Computed values

Q: What does AM05 give for In3Pd (Cmcm)?
A: The calculated E_gap is 0.0 eV.

Experiment gives Cs3BAs2 (monoclinic) a band gap of 1.8 eV (single crystal).
Q: What does r2SCAN+D3(BJ) give for Cs3BAs2 (C2/c)?
A: The calculated E_gap is 1.9 eV.

Task: estimate the HSE06 result for GaCd2LiSeS3 (Cm).
Answer: calculated E_gap 2.9 eV

Task: estimate the r2SCAN result for Sr2GeF8 (C2/m).
Answer: calculated E_gap 6.1 eV

Task: estimate the r2SCAN result for the (100) Ga4Sr3 surface (Immm) (t_film = 8.6 Å).
Answer: calculated E_gap 0.0 eV

Experiment gives bulk LaScO3 (Pnma) a band gap of 6.0 eV (onset of optical conductivity).
Q: What does HISS+SOC give for the (001) surface of lanthanum scandium oxide (LaScO3) (P2_1/m) (t_film = 19.2 Å)?
A: The calculated E_gap is 5.5 eV.

Q: What does HSE06 give for GaNiPdTi (F-43m)?
A: The calculated E_gap is 0.0 eV.

Q: What does PBEsol give for the (010) Al2AgMgSr surface (Imm2) (t_film = 4.5 Å)?
A: The calculated E_gap is 0.0 eV.

Q: What does r2SCAN give for Cd2Mg6KRbP6 (Fmm2)?
A: The calculated E_gap is 1.5 eV.

Q: What does HSE06 give for a thin film exposing the (100) face of Ga3Pd (~8 Å thick)?
A: The calculated E_gap is 0.0 eV.

Q: What does r2SCAN+rVV10 give for the (001) Mo8WTa3 surface (Immm) (t_film = 14.3 Å)?
A: The calculated E_gap is 0.0 eV.

Q: What does optB88-vdW give for the (100) Sn2Ir2Ba surface (P4/nmm) (t_film = 6.8 Å)?
A: The calculated E_gap is 0.0 eV.